Q: What does r2SCAN give for tetragonal Pd$_{7}$HfSb$_{2}$ in I4/mmm?
A: The interband imaginary permittivity ε″ at 3 eV is 13 and the interband imaginary permittivity ε″ at 5 eV is 6.6.

Task: estimate the r2SCAN result for tetragonal IrCoMn$_{2}$Ti$_{2}$Ge$_{2}$ in P-4m2.
Answer: interband imaginary permittivity ε″ at 0.5 eV 4.3, interband imaginary permittivity ε″ at 0.75 eV 4.9, interband imaginary permittivity ε″ at 1 eV 6.6, interband imaginary permittivity ε″ at 1.25 eV 11, interband imaginary permittivity ε″ at 1.5 eV 16 and interband imaginary permittivity ε″ at 2 eV 28

Q: What does r2SCAN+rVV10 give for monoclinic CeNa$_{2}$SbSe$_{4}$ in P2/m?
A: The magnetization M is 0.1 μB/atom.

Task: estimate the r2SCAN result for monoclinic PtY$_{6}$As$_{2}$Se$_{3}$ in C2/m.
Answer: G-modulus 44.3 GPa, Young's modulus E 111 GPa, negative ratio of transverse to axial strain 0.26, mass density 6.30 g/cc, bulk modulus (K) 76.3 GPa and universal elastic anisotropy (A$_{U}$) 0.66

Q: What does r2SCAN give for orthorhombic Pt$_{5}$IrSc$_{6}$ in Cmmm?
A: The g(E$_{F}$) is 0.51 per eV per atom.

Task: estimate the r2SCAN+U+rVV10 result for monoclinic CoHgTlCl$_{5}$ in C2/c.
Answer: average Bader volume per Tl atom 30.8 Å3, average Bader volume per Hg atom 20.4 Å3, average Bader volume per Co atom 13.0 Å3 and average Bader volume per Cl atom 30.5 Å3

Task: estimate the r2SCAN result for monoclinic Ag$_{2}$MgBa$_{2}$ in C2/m.
Answer: hyperbolic bandwidth 0.00 eV and mean ε2 over 800–2500 nm (interband only, no Drude term) 35

Q: What does r2SCAN give for Na5GaGe2 in P21/m?
A: The ratio of bulk to shear moduli (K/G) is 1.74, the speed of sound (longitudinal) is 3.83 km s⁻¹, the shear wave velocity is 2.19 km s⁻¹, the average sound speed v$_{avg}$ is 2.43 km s⁻¹, the Debye temperature (Θ$_{D}$) is 243 K and the minimal lattice thermal conductivity (k$_{min}$) is 0.52 W/m-K.

Q: What does r2SCAN give for Zr4GaN2 in Cmcm?
A: The stiffness coefficient c$_{11}$ is 282 GPa, the stiffness coefficient c$_{12}$ is 128 GPa, the stiffness coefficient c$_{13}$ is 117 GPa, the stiffness coefficient c$_{22}$ is 271 GPa, the stiffness coefficient c$_{23}$ is 124 GPa and the stiffness coefficient c$_{33}$ is 293 GPa.

Task: estimate the r2SCAN+rVV10 result for hexagonal NbCrSe$_{4}$ in P-6m2.
Answer: maximum local spin magnetic moment μ$_{spin}$ within a sphere 2.43 μ_B

Task: estimate the r2SCAN result for monoclinic Sn$_{2}$ZnF$_{6}$ in P2$_{1}$/c.
Answer: effective mass of holes at 5° to the ab-plane normal 1.1 m_e, effective mass of holes in the b direction 4.1 m_e and effective hole mass along a direction 5° from the a axis 8.5 m_e

Task: estimate the r2SCAN result for M'-YTaO4 in P2/c.
Answer: electron DOS mass m$_{de}$ 3.0 m_e, N$_{C}$ (300 K) 1.3e+20 cm⁻³, energy difference between the first and second conduction bands 0.12 eV, hole mass 2.4 m_e, hole density-of-states effective mass 2.4 m_e and valence-band effective DOS at 300 K 9.5e+19 cm⁻³

Task: estimate the r2SCAN result for Mg2Rh in Cmcm.
Answer: intraband plasma frequency 4.83 eV, RMS Fermi velocity 7.26 ×10⁵ m/s, λ × ρ$_{0}$ 16.1 ×10⁻¹⁶ Ω m², ħω_p,min 3.82 eV, maximum Drude plasma frequency 5.72 eV and resistivity scaling figure of merit ρλ for the best axis 11.9 ×10⁻¹⁶ Ω m²

Task: estimate the r2SCAN result for rhombohedral CoCuS$_{2}$ in R-3m.
Answer: slope of E$_{g}$ versus pressure -13.3 meV/GPa, calculated dE_g/d ln V 1.37 eV, calculated volume deformation potential of the minimum direct band gap 0.00 eV and bulk modulus (K) 103 GPa

Q: What does r2SCAN+rVV10 give for Ba3P2S8 in R-3m?
A: The energy above the convex hull is 41 meV/atom, the cohesive energy E$_{c}$ is 4.43 eV atom⁻¹ and the mass density is 3.72 g/cc.

Q: What does r2SCAN shifted to the HSE06 gap give for orthorhombic CdCsP$_{3}$O$_{9}$ in Pnma?
A: The a-axis refractive index at 589 nm is 1.57, the b-axis refractive index at 589 nm is 1.56 and the RI at 589 nm (along c) is 1.57.

Task: estimate the r2SCAN result for tetragonal GaZn$_{4}$La$_{2}$Ge$_{3}$ in P-4m2.
Answer: g(E$_{F}$) 0.18 per eV per atom

Q: What does r2SCAN give for monoclinic Cu$_{2}$KH$_{3}$Se$_{2}$O$_{10}$ in C2/m?
A: The Cu magnetic moment is 0.72 μ_B.

Q: What does r2SCAN give for rhombohedral SnPd$_{3}$Sc$_{4}$ in R-3m?
A: The number of 5p electrons per tin atom in filled states is 3.3 and the Sn 5p-band center vs. E$_{F}$ (occupied states) is -3.01 eV.

Task: estimate the r2SCAN+rVV10 result for luzonite-type In$_{0.75}$Ga$_{0.25}$As in P-43m.
Answer: average electron effective mass 0.03 m_e
As measured, In0.75Ga0.25As (alloy, F-43m) has an electron mass of 0.038 m_e (30 nm, 1.8 K, far-infrared cyclotron resonance).

Task: estimate the r2SCAN+rVV10 result for triclinic PtC$_{10}$N$_{2}$H$_{10}$Cl$_{2}$ in P-1.
Answer: volume 11 A^3/atom
Measurements on it find a volume of 11.38 Å³/atom (100 K, diffraction).

Q: What does r2SCAN give for hexagonal PbAgTb in P6$_{3}$mc?
A: The L* (CIELAB colour) is 79, the a* coordinate in CIELAB color space is 1, the CIE b* is 5 and the CIE 1976 a,b chroma is 5.

Q: What does r2SCAN shifted to the HSE06 gap give for rhombohedral tricalcium tungstate (Ca$_{3}$WO$_{6}$) in R-3?
A: The real part of the refractive index at 589 nm with the electric field perpendicular to c is 2.00 and the RI at 589 nm (along c) is 1.98.

Q: What does r2SCAN+rVV10 give for tetragonal RhSr$_{2}$N in P4/mmm?
A: The reflectance at 450 nm is 46 %, the reflectance at 550 nm is 50 %, the reflectance at 633 nm is 48 % and the reflectance at 650 nm is 48 %.

Q: What does r2SCAN + SOC give for tetragonal ZnFeZr$_{6}$ in I4/mmm?
A: The MAE per unit volume is 0.062 MJ/m³ and the magnetic anisotropy ΔE is 0.063 meV per magnetic atom.

Q: What does HSE06 give for cubic Ni$_{4}$Ag$_{3}$CaO$_{12}$ in Im-3?
A: The maximum absolute site-projected moment within Ni spheres is 1.05 μ_B and the maximum absolute site-projected moment within O spheres is 0.11 μ_B.

Task: estimate the r2SCAN result for ScWIr6 in P4/mmm.
Answer: small-sphere absorption in water over the 400–700 nm range 6.7 μm²/μm³ and small-sphere absorption in water over the 700–1350 nm range 3.5 μm²/μm³

Q: What does r2SCAN+rVV10 give for triclinic C$_{7}$H$_{16}$N$_{2}$O$_{4}$S in P-1?
A: The electron effective mass at 23° from the normal to the bc plane is 1.0 m_e, the m$_{e}$* at 23° from b is 2.0 m_e and the electron effective mass along a direction 4° from [1−11] is 4.3 m_e.

Q: What does r2SCAN+U give for monoclinic TiNiBi$_{2}$O$_{6}$ in P2$_{1}$/c?
A: The effective mass of holes at 16° to the ab-plane normal is 1.6 m_e, the effective mass of holes in the b direction is 2.1 m_e and the effective hole mass along a direction 16° from the a axis is 2.8 m_e.

Task: estimate the r2SCAN result for monoclinic Er$_{2}$OS$_{2}$ in P2$_{1}$/c.
Answer: bulk modulus B 103 GPa

Q: What does r2SCAN give for K2BaRhO4 in I-4m2?
A: The average electron effective mass is 5.40 m_e.

Q: What does r2SCAN give for hexagonal GaPtNb in P6$_{3}$/mmc?
A: The average Bader volume per Nb atom is 13.8 Å3, the average Bader volume per Pt atom is 20.9 Å3 and the average Bader volume per Ga atom is 12.7 Å3.